DFT results

With SevenNet-l3i5 (machine-learned potential), we obtain for Ir2AuZn4 in Cmmm a lowest optical phonon at the zone centre (negative if imaginary) of 48.84 cm⁻¹.
Calculations on Ga3AlPSb3 in Cm (under biaxial strain of +2% in the (010) plane) with DFT (r2SCAN) yield a computed band gap of 0.23 eV.
With DFT (PBEsol), we obtain for BaPtGa in P-6m2 an elastic Debye temperature of 133.8 K.
Calculations on Ga2NAs in R3m (at 12 GPa) with DFT (PBEsol) yield a resistivity at 300 K of 52.1 μΩ cm.
Calculations on MgHgS2 in I41/amd with DFT (PBEsol) yield a computed band gap of 0.00 eV.
Calculations on In3GaP2Sb2 in R3m with SG4 yield a density of states within about 0.2 eV of the Fermi level of 0.038 states/eV per atom.
With DFT (PBEsol), we obtain for ScGaAlN3 in Imm2 a volume of 9.7 Å³ per atom.
In experiments on unstrained CdTe (F-43m), the volume is 34.01 Å³/atom (diffraction). With DFT (PBEsol), we obtain for wurtzite cadmium telluride (under biaxial strain of -0.75% in the (11-20) plane) a volume of 34.1 Å³ per atom.
Calculations on PbSeS in Pmn21 with PET-OMat-S (machine-learned potential) yield a volume of 30.8 Å³ per atom.
With hybrid DFT (HSE06), we obtain for Y2AgAuTe in P-6m2 (at 3 GPa) a density of states within about 0.2 eV of the Fermi level of 0.761 states/eV per atom.
With PET-OMAD-S (machine-learned potential), we obtain for Al5GaSn in P4/mmm a lowest optical phonon at the zone centre (negative if imaginary) of -30.34 cm⁻¹.
With DFT-LDA, we obtain for L12 Cu3Ag (remark: doubtful) a mean Fermi velocity of 8.539 10⁵ m/s.
With HSE03, we obtain for TiMo in Fd-3m a density of states within about 0.2 eV of the Fermi level of 1.293 states/eV per atom and a mean Fermi velocity of 4.561 10⁵ m/s.
Calculations on half-Heusler ZrRhBi (in the ZrRhSb lattice) with PBEsol+SOC yield a computed band gap of 1.06 eV.
Calculations on SrCo2Ge2 in I4/mmm with MACE-MPA-0 (machine-learned potential) yield a volume of 17.9 Å³ per atom.
Calculations on ScPt5P in P4/mmm with PET-OMat-S (machine-learned potential) yield a bulk modulus of 201 GPa.